Computed values

We ran DFT-HSE06 on Sr2HgAsSb (space group Cmc21) ((001) plane strained biaxially by -0.5%) and found that its theoretical smallest valence-to-conduction band gap at the same k-point is 0.471 eV, its strain energy is 0.109 meV/atom and its ⟨σ<sub>∥</sub>⟩ (tension positive) is -0.450 GPa.

We ran PET-OMat-S (machine-learned potential) on AsRhS (space group #31) and found that its mean atomic volume is 17.2 Å³ per atom.

When CuZrF6 (space group I4/m) is calculated with SevenNet-l3i5 (machine-learned potential) (remark: without LO-TO splitting), the ω<sub>max</sub>(Γ) is 646 cm-1.

When Mo2Zn2C (space group P63/mmc) is calculated with DFT (LDA), the electronic density of states near the Fermi level (within about 0.2 eV) is 0.760 states/eV per atom.

When pre-perovskite O<sub>3</sub>PbTi (-2.4% uniaxial deformation along [001]) is calculated with DFT-r2SCAN, the mean ε<sub>trans</sub> is 1.159 %.

We ran PBEsol+DMFT on Cr5Ir (space group P4/mmm) (-3% biaxial strain in the (100) plane, other dimensions held) and found that its maximum long-time d-shell magnetic moment in the paramagnetic phase is 0.665 μ_B, its largest equal-time local magnetic moment of any d shell is 2.134 μ_B and its ratio of the quasiparticle effective mass to the band mass is 1.455.

We ran DFT-HSE06 on Cu<sub>4</sub>STe<sub>5</sub>Zr<sub>2</sub> (space group #8) (+4.5% equibiaxial strain in (001), other strain components zero) and found that its theoretical smallest valence-to-conduction band gap at the same k-point is 1.098 eV, its strain energy is 29.80 meV/atom and its ⟨σ<sub>∥</sub>⟩ (tension positive) is 3.451 GPa.

We ran DFT-r2SCAN on CrB-type YGe (space group Cmcm) and found that its lattice parameter along the a axis is 4.280 Å, its unit cell dimension b is 10.73 Å, its unit cell dimension c is 3.958 Å, its volumetric mass density is 5.900 g/cm3 and its average nearest-neighbour interatomic distance is 2.829 Å. As measured, it has a = 4.262, b = 10.694, c = 3.941 Å (powder, diffraction, on the paper's own axes).

When YTaN2O (space group P3221) is calculated with DFT-HSE06, the theoretical band-gap energy is 2.93 eV. In experiments on YTaN2O (alloy, Pnma), the band gap is 2.1 eV (diffuse reflectance).

We ran DFT-PBEsol on FePt3Ni8 (space group P2/m) (-1.5% biaxial strain in the (100) plane) and found that its electronic density of states near the Fermi level (within about 0.4 eV) is 1.318 states/eV per atom, its spin polarization near E<sub>F</sub> is -43.51 %, its maximum local spin moment is 2.860 μ_B, its strain energy is 6.293 meV/atom and its ⟨σ<sub>∥</sub>⟩ (tension positive) is -5.684 GPa.

When AlNi<sub>2</sub>Ta (space group #123) is calculated with DFT-PBEsol, the ΔE<sub>f</sub> is -0.45 eV per atom.

When Ag<sub>5</sub>Pd<sub>4</sub> (space group #71) (+3% equibiaxial strain in (100), other strain components zero) is calculated with DFT-HSE06, the theoretical band-gap energy is 0.00 eV.

When PbCdS2 (space group P4/mmm) is calculated with M06-SX, the theoretical band-gap energy is 0.00 eV.

When Ba<sub>2</sub>O<sub>3</sub>V (space group #12) is calculated with DFT-HSE06, the theoretical band-gap energy is 1.32 eV.

We ran GW (G₀W₀@r2SCAN) on Mo<sub>2</sub>Se<sub>3</sub>Te<sub>5</sub>W<sub>2</sub> (space group #8) and found that its theoretical band-gap energy is 1.25 eV.

When VW (space group #221) is calculated with MACE-MPA-0 (machine-learned potential), the Hill-averaged shear modulus G<sub>H</sub> is 73.92 GPa, the E<sub>Hill</sub> is 204.5 GPa, the energy relative to the Cmmm phase is -5.92 meV/atom, the Poisson's ratio (Voigt–Reuss–Hill average) is 0.383, the longitudinal acoustic velocity (polycrystalline average) is 5.427 km/s and the polycrystalline transverse sound velocity is 2.361 km/s.

When O<sub>12</sub>TaTi<sub>5</sub> (space group #12) is calculated with DFT-r2SCAN, the mean atomic volume is 10.7 Å³ per atom.

When Se<sub>2</sub>Ti (space group #166) (under 8 GPa) is calculated with r2SCAN+D3(BJ), the volumetric strain is -14.57 %.

We ran DFT-PBEsol on CdSnZn2Te4 (space group I-4) (remark: doubtful: the gap is so narrow that the bands may be inverted) and found that its conduction-band effective mass is 0.23 m0.

When CoO<sub>4</sub>PtZn (space group #74) is calculated with DFT-r2SCAN, the electronic density of states near the Fermi level (within about 0.4 eV) is 0.358 states/eV per atom, the spin polarization near E<sub>F</sub> is -78.40 % and the maximum local spin moment is 2.714 μ_B.

When CN<sub>3</sub>Nb<sub>2</sub>Ta<sub>2</sub> (space group #8) is calculated with DFT-r2SCAN, the lattice parameter along the a axis is 12.22 Å, the unit cell dimension b is 2.996 Å, the unit cell dimension c is 5.185 Å, the volumetric mass density is 11.61 g/cm3, the average nearest-neighbour interatomic distance is 2.202 Å and the β angle of the conventional unit cell is 115.0 °.

We ran SevenNet-0 (machine-learned potential) on Ac<sub>2</sub>H<sub>4</sub>O (space group #166) and found that its mean atomic volume is 14.1 Å³ per atom.

We ran optB88-vdW on Al<sub>6</sub>CoIrNi<sub>4</sub> (space group #107) and found that its ΔE<sub>f</sub> is -0.70 eV per atom.

We ran rev-vdW-DF2 on rhombohedral S (under 0.5 GPa) and found that its harmonic mean of the directional hole effective masses is 2.050 m0.